BaCuSi2O6 (I41/acd): theory against experiment

### Volume
| source | value | notes |
|---|---|---|
| r2SCAN+U | 14.02 Å³/atom | calculated |
| r2SCAN | 14.01 Å³/atom | calculated |
| experiment | 13.86 Å³/atom | diffraction |
| experiment | 14.07 Å³/atom | 293 K, diffraction |